Compound; Space group; Case; lab value; Theory; Remark; Result
gadolinium scandium sulfide (GdScS3); #62; -; a = 7.036, b = 9.457, c = 6.383 Å (diffraction, on the paper's own axes); PBEsol; -; "lattice constant a 7.010 Å; lattice constant b 9.382 Å"
chalcopyrite CuAlS2; #122; r2SCAN-optimized structure; band gap = 3.6 eV (chalcopyrite); r²SCAN0; -; computed band gap 4.07 eV
tetragonal gamma-LiAlO2; -; -; LiAlO2 (phase not stated): Debye temperature = 676 K (calorimetric, low-temperature heat capacity); optB86b-vdW; -; "longitudinal speed of sound 7.95 km/s; transverse speed of sound 4.42 km/s; Debye temperature 664 K"
B2 TlCl; -; -; a = 3.84 Å; BEEF-vdW; -; lattice constant a 3.961 Å
Cr; #229; -; -; optB86b-vdW; in its own antiferromagnetic order; net magnetic moment 0.00 μB per atom
scheelite-type BaMoO4; #88; -; highest zone-centre phonon = 892 cm⁻¹ (spontaneous Raman); rVV10; without LO-TO splitting; highest zone-center phonon frequency 860 cm⁻¹
KTA (KTiO(AsO4)); -; -; optical gap = 3.15 eV (along c, polarized transmission); revPBE; -; computed least direct gap 3.19 eV
monoclinic Al2Mo3O12; -; -; -; HSE06; -; formation energy -2.31 eV per atom